{"formula": "hexagonal gallium phosphide", "xc": "DFT-r2SCAN", "theoretical smallest direct gap [eV]": 1.738, "measured": "GaP (wurtzite, P63mc): band gap = 2.13 eV (nanostructure, 4 K)"}
{"formula": "FrBe2BO3F2", "sg": "R32", "case": "+2% biaxial strain in the (0001) plane", "xc": "BEEF-vdW", "theoretical smallest direct gap [eV]": 5.532}
{"formula": "ordered Cd₀.₅Hg₀.₅S", "sg": "I4̄2d, tetragonal", "xc": "revTPSS", "theoretical smallest direct gap [eV]": 0.395}
{"formula": "Mg₂HfS₃O", "sg": "Cm, monoclinic", "xc": "HSE12s", "theoretical smallest direct gap [eV]": 3.478, "hole mass (harmonic mean over directions) [m_e]": 0.629, "shear modulus (Hill average) [GPa]": 25.56, "Young's modulus (Hill average) [GPa]": 63.56, "Poisson's ratio (Hill average)": 0.243, "longitudinal speed of sound in a polycrystal [km/s]": 4.442}
{"formula": "ordered In₀.₅Al₀.₅S", "sg": "C2/c, monoclinic", "xc": "DD-RSH-CAM", "theoretical smallest direct gap [eV]": 1.472}
{"formula": "BeAu₂SnS₄", "sg": "I4̄, tetragonal", "xc": "DFT-HSE06", "theoretical smallest direct gap [eV]": 0.944}
{"formula": "Cs₂PbZnF₆", "sg": "Fm3̄m, cubic", "xc": "DD-r2SCANH", "theoretical smallest direct gap [eV]": 8.516}
{"formula": "Mg₂SnHg₃Se₃Te₃", "sg": "Cm, monoclinic", "case": "on the lattice of Mg2ZnHg3Se3Te3", "xc": "HISS", "theoretical smallest direct gap [eV]": 1.823}
{"formula": "GaAl₂As₂Bi", "sg": "Cm, monoclinic", "case": "on the lattice of GaAl2As2Sb", "xc": "rev-vdW-DF2", "remark": "doubtful: the gap is so narrow that the bands may be crossed or inverted", "theoretical smallest direct gap [eV]": 0.124}
{"formula": "PdO2", "sg": "P-3m1", "xc": "r2SCAN+D3(BJ)", "theoretical smallest direct gap [eV]": 1.717}
{"formula": "Hf₂NbV₅S₁₂", "sg": "P1, triclinic", "case": "+3.6% biaxial strain in the (001) plane, other dimensions held", "xc": "DFT-r2SCAN", "theoretical smallest direct gap [eV]": 0.751}
{"formula": "LuGaO₃", "sg": "Imma, orthorhombic", "xc": "DD-PBE0", "theoretical smallest direct gap [eV]": 5.726}
{"formula": "4H-zinc sulfide", "case": "at 5 GPa", "xc": "evGW@r2SCAN", "theoretical smallest direct gap [eV]": 4.327, "measured": "ZnS (4H, P63mc) at ambient pressure: band gap = 3.85 eV"}
{"formula": "Al2NP", "sg": "Pmn21", "case": "at 12 GPa", "xc": "B3LYP", "theoretical smallest direct gap [eV]": 1.733}
{"formula": "Al₂S₃ (aluminum sulfide)", "sg": "I4₁md, tetragonal", "xc": "DFT (LDA)", "theoretical smallest direct gap [eV]": 2.855, "measured": "Al2S3 (α, P61): band gap = 4.1 eV (300 K)"}
{"formula": "ordered Mg₀.₇₅Zn₀.₂₅O", "sg": "Pmm2, orthorhombic", "case": "at 16 GPa", "xc": "DFT (LDA)", "theoretical smallest direct gap [eV]": 3.365}
{"formula": "CaZn₃SeTe₃", "sg": "R3m, rhombohedral", "case": "+0.8% biaxial strain in the (0001) plane", "xc": "HSEsol", "theoretical smallest direct gap [eV]": 2.067}
{"formula": "CsRbAu2F8", "sg": "Imm2", "xc": "DFT-HSE06", "theoretical smallest direct gap [eV]": 5.010}
{"formula": "NaAgAu₂Se₂", "sg": "C2/m, monoclinic", "xc": "DFT-HSE06", "theoretical smallest direct gap [eV]": 2.534}
{"formula": "monoclinic wolframite scandium niobate", "xc": "DFT-PBEsol", "theoretical smallest direct gap [eV]": 3.573, "measured": "band gap = 4.8 eV (monoclinic wolframite-type, powder, UV-vis diffuse reflectance)"}
{"formula": "Li2PbGeCl6", "sg": "R3", "xc": "DFT-r2SCAN", "theoretical smallest direct gap [eV]": 4.247}
{"formula": "MgCdZn₄Te₆", "sg": "Pmm2, orthorhombic", "xc": "DFT-HSE06", "theoretical smallest direct gap [eV]": 2.106}
{"formula": "ordered Ga₀.₇₅Al₀.₂₅P₀.₂₅As₀.₇₅", "sg": "Pmm2, orthorhombic", "xc": "DFT-HSE06", "theoretical smallest direct gap [eV]": 1.804}
{"formula": "ordered ZnSn₀.₅Ge₀.₅O₃", "sg": "R3, rhombohedral", "xc": "DD-r2SCANH+SOC", "theoretical smallest direct gap [eV]": 5.042}
{"formula": "Na2InGaTe4", "sg": "I-42m", "xc": "HISS", "theoretical smallest direct gap [eV]": 1.686, "hole mass (harmonic mean over directions) [m_e]": 0.884}
{"formula": "In₅GaAs₆", "sg": "P4̄m2, tetragonal", "case": "on the lattice of In5GaP6", "xc": "B3PW91", "theoretical smallest direct gap [eV]": 1.374}
{"formula": "NaC (sodium carbide)", "sg": "Immm, orthorhombic", "xc": "PBE0", "theoretical smallest direct gap [eV]": 5.560}
{"formula": "LaLuO3", "sg": "P-6m2", "xc": "DFT (LDA)", "theoretical smallest direct gap [eV]": 2.003, "measured": "LaLuO3 (Pnma): optical gap = 5.6 eV (at an unstated temperature, on a single crystal)"}
{"formula": "CuAu-ordered GaAlN2", "sg": "P-4m2", "case": "at 12 GPa", "xc": "DFT-HSE06", "theoretical smallest direct gap [eV]": 4.622}
{"formula": "Lu₂O₂Te", "sg": "P3̄m1, trigonal", "case": "on the lattice of Lu2O2Se", "xc": "TM", "theoretical smallest direct gap [eV]": 0.646}
{"formula": "scheelite-type barium tungstate", "xc": "DFT-HSE06", "theoretical smallest direct gap [eV]": 6.467}
{"formula": "ordered Mg₀.₇₅Zn₀.₂₅Se₀.₅Te₀.₅", "sg": "R3m, rhombohedral", "xc": "PBEsol0", "theoretical smallest direct gap [eV]": 2.841}